{"formula": "Bi1 Li1 O6 W1", "sg": "Imma", "case": "in the unit cell of LiSbWO₆", "xc": "HSE06@PBE", "calculated smallest valence-to-conduction band gap at the same k-point [eV]": 3.296}
{"formula": "Al1 In5 Sb6", "sg": "Cm", "xc": "DFT (PBEsol)", "remark": "doubtful: it includes the strain energy of another functional's geometry", "formation enthalpy [eV per atom]": -0.07}
{"formula": "Ti6VSiC4", "sg": "P-6m2", "case": "+2% biaxial strain in the (10-10) plane", "xc": "DFT (PBEsol)", "c lattice constant [angstrom]": 18.51, "D_calc [g/cm^3]": 4.688, "mean nearest-neighbor separation [angstrom]": 2.202, "shortest bond length from V to its first coordination sphere [angstrom]": 2.879, "longest V bond length in the first coordination shell [angstrom]": 3.072, "out-of-plane strain ε_⊥ for the (101̄0) orientation [%]": -1.102}
{"formula": "MgI₂ (magnesium iodide)", "case": "2D form, uniaxial ΔL/L_0 = +0.8% along the in-plane direction orthogonal to a shortest lattice vector", "xc": "PBE+D3(BJ)", "IP [eV]": 6.35}
{"formula": "BN (boron nitride)", "sg": "Fmm2", "case": "uniaxial strain ε = -2.4% along [100]", "xc": "r2SCAN+rVV10", "V/N [A^3/atom]": 8.7, "expt.": "unstrained BN (F-43m): volume 5.91 Å³/atom (diffraction)"}
{"formula": "HfZrO₄ (HZO)", "sg": "Pban", "xc": "r2SCANh", "calculated smallest valence-to-conduction band gap at the same k-point [eV]": 5.779}
{"formula": "As1 P1 Te3", "sg": "C2/m", "xc": "PBE+D3(BJ)", "D_calc [g/cm^3]": 6.189, "mean nearest-neighbor separation [angstrom]": 2.686, "lattice parameter along the a axis [angstrom]": 14.03, "unit cell dimension b [angstrom]": 3.944, "c lattice constant [angstrom]": 9.514, "β (conventional cell) [degrees]": 95.03}
{"formula": "Sc3In2N5", "sg": "I4/mmm", "case": "+1.5% biaxial strain in the (001) plane", "xc": "r2SCAN+D3(BJ)", "minimum optical phonon frequency ω_min at the Γ point (imaginary modes negative) [cm-1]": 110.0}
{"formula": "Ag1 F5 Li4", "sg": "R3̄m", "case": "under biaxial strain of +3% in the (0001) plane, other dimensions fixed", "xc": "PET-MAD-S 1.6 (machine-learned potential)", "E_strain [meV per atom]": 8.451, "⟨σ_∥⟩ (tension positive) [GPa]": 4.570}
{"formula": "TaNbO4", "sg": "Cmmm", "case": "at 5 GPa", "xc": "DFT (PBE)", "DOS near E_F (about ±0.2 eV) [states/eV per atom]": 0.463}
{"formula": "Al1 Mg1", "sg": "P6̄m2", "xc": "MACE-MPA-0 (machine-learned potential)", "incompressibility [GPa]": 53}
{"formula": "HfSiC2", "sg": "P63mc", "case": "+1.5% biaxial strain in the (0001) plane", "xc": "HSE06@PBE", "calculated smallest valence-to-conduction band gap at the same k-point [eV]": 1.958}
{"formula": "Ge2 Mg3 O7", "sg": "Cmc2₁", "xc": "DFT (PBEsol)", "formation enthalpy [eV per atom]": -2.29}
{"formula": "PbTiO₃ (PTO)", "sg": "Pm3̄m", "case": "in the unit cell of PbZrO₃", "xc": "DFT (PBE)", "remark": "doubtful", "harmonic mean of the directional hole effective masses [m₀]": 1.903}
{"formula": "HfSnSi2O8", "sg": "I-4m2", "xc": "DFT (PBEsol)", "electron effective mass [m₀]": 0.40}
{"formula": "Al1 As3 Ga2", "sg": "Imm2", "case": "uniaxial strain ε = +0.8% along [010]", "xc": "PBE+D3", "V/N [A^3/atom]": 23.4}